Calculated properties

formula & symmetry & case & method & remark & result & experiment \\
\hline
SrAuZnSi2 & I-4m2 & - & OFR2 & - & volume 19 Å³ per atom & - \\
Te & P3121 & at 1 GPa & DFT-r2SCAN & - & bulk modulus 25 GPa & Te (P3221) at ambient pressure: bulk modulus = 19 GPa \\
Ti2Nb3 & R-3m & - & DFT (LDA) & - & density of states within about 0.2 eV of the Fermi level 1.518 states/eV per atom & - \\
CaYPt4Zn2 & P-6m2 & - & DFT-r2SCAN & - & volume 19 Å³ per atom & - \\
Ta2Cu2Si2AsP & P4mm & - & DFT-PBEsol & - & volume 14 Å³ per atom & - \\
CaAl2Te4 & Cccm & - & PET-OMAD-S (machine-learned potential) & without LO-TO splitting & top optical phonon 349 cm⁻¹ & - \\
Mg2STe & R3m & +3% shear strain between [1-100] and [0001] & PET-OMat-S (machine-learned potential) & - & energy relative to the unstrained cell 0.967 meV/atom; shear stress 0.366 GPa & - \\
Co4HfNbSi4 & Cmmm & +2.4% uniaxial strain along [100], other dimensions held & DFT-HSE06 & - & lowest optical phonon at the zone centre (negative if imaginary) 112.2 cm⁻¹ & - \\
AlBN2 & Cm & biaxially strained by +0.5% in the (010) plane & rev-vdW-DF2 & - & energy relative to the unstrained cell 0.618 meV/atom; mean in-plane stress, positive in tension 2.397 GPa & - \\
SeS & P1 & +3% biaxial strain in the (010) plane & PET-MAD-S 1.6+D3(BJ) (machine-learned potential) & doubtful: it relaxed to a cell whose proportions differ from the given one's by over 8% & energy relative to the unstrained cell 6.917 meV/atom; mean in-plane stress, positive in tension 1.360 GPa & - \\
Ba2LaRuO6 & P-1 & -0.5% biaxial strain in the (100) plane & TPSSh & not the ground state & largest spin moment on one atom 2.065 μB & unstrained Ba2LaRuO6 (P-1): ordered moment = 1.96 μB (powder, for Ru, neutron diffraction) \\
SnTiGe2Te2 & P4mm & - & DFT-HSE06 & - & elastic constant C33 86.85 GPa; elastic constant C44 10.00 GPa; Poisson's ratio (Hill average) 0.357; longitudinal speed of sound in a polycrystal 3.769 km/s; transverse speed of sound in a polycrystal 1.775 km/s; elastic Debye temperature 211.6 K & - \\
SrCaMgAsBi & Cmc2_1 & - & DFT-PBEsol & - & elastic Debye temperature 230.5 K & - \\
alumina (Al2O3) & Pnnm & - & DFT-HSE06 & - & calculated band gap 5.2 eV & Al2O3 (α (sapphire), R-3c): band gap = 8.8 eV \\
In3AlP2Sb2 & Cm & - & WC & doubtful: the gap is so narrow that the bands may be crossed or inverted & calculated band gap 0.1 eV & - \\
Ta6VCr2Co3 & Immm & - & DFT-r2SCAN & doubtful & volume 15 Å³ per atom & - \\
Sc4As3S & Cmmm & - & r2SCAN+rVV10 & - & density of states within about 0.4 eV of the Fermi level 0.252 states/eV per atom & - \\
Rb4OCl2 & I4/mmm & - & DFT-PBEsol & - & shear modulus (Hill average) 7.77 GPa; Young's modulus (Hill average) 20.08 GPa; elastic constant C11 36.03 GPa; elastic constant C12 3.26 GPa; elastic constant C13 8.11 GPa & - \\
Hf5ZrAuSn & Pmm2 & - & PET-OMat-S (machine-learned potential) & - & shear modulus (Hill average) 65.54 GPa; Young's modulus (Hill average) 165.8 GPa; highest zone-centre vibration of the computed cell 230.7 cm⁻¹; energy of mixing from Zr6AuSn and Hf6AuSn in the Pm-3 structure 1.476 meV/atom; Poisson's ratio (Hill average) 0.265; longitudinal speed of sound in a polycrystal 4.009 km/s & - \\
HgAl4As4Se & R3m & - & DFT-HSE06 & - & density 4.760 g/cm³; mean distance to the nearest neighbour 2.459 Å; lattice constant a 4.058 Å; lattice constant c 50.42 Å; mean distance from the Hg site to its 4 nearest neighbours 2.648 Å & - \\
LiTlCd2F4Cl2 & I4mm & at 1 GPa & DFT-HSE06 & - & calculated band gap 3.4 eV & - \\
copper monotelluride (CuTe) & R3m & - & DFT-PBEsol & without LO-TO splitting & top optical phonon 200 cm⁻¹ & - \\
V3Pd2 & I4/mmm & - & PBEsol+DMFT & - & largest lasting moment of a d shell in the paramagnet 0.267 μB; largest instantaneous moment of a d shell 1.929 μB; mass enhancement of the quasiparticles 1.270 & - \\
InGa4P2As3 & R3m & +2.4% biaxial strain in the (0001) plane, other dimensions held & AM05 & - & calculated smallest direct gap 0.341 eV & - \\
CoAl2 & Fm-3m & - & MACE-MPA-0 (machine-learned potential) & without LO-TO splitting & top optical phonon 280 cm⁻¹ & - \\
Mg4Mn4SnSi2Ge & I4mm & - & DFT (LDA) & - & calculated band gap 0.0 eV & - \\
Sr3PdAs4 & Immm & - & HSE12s & - & lowest optical phonon at the zone centre (negative if imaginary) 45.55 cm⁻¹ & - \\
HgCd4Se5 & I-4 & - & PET-OMAD-S (machine-learned potential) & - & shear modulus (Hill average) 14.71 GPa; Young's modulus (Hill average) 40.28 GPa; elastic constant C11 67.01 GPa; elastic constant C12 40.85 GPa; elastic constant C13 45.64 GPa; elastic constant C33 61.95 GPa & - \\
Cd2TiSe2S2 & Fmm2 & - & DFT-r2SCAN & without LO-TO splitting & top optical phonon 418 cm⁻¹ & - \\
In2Ga2P3Bi & R3m & - & DFT-PBEsol & without LO-TO splitting & top optical phonon 348 cm⁻¹ & - \\
Ba2HgO3 & R-3m & - & DFT-r2SCAN & - & hole mass (harmonic mean over directions) 1.889 m_e & - \\
MgSe & P42/mnm & - & DFT-PBEsol & without LO-TO splitting & top optical phonon 310 cm⁻¹ & - \\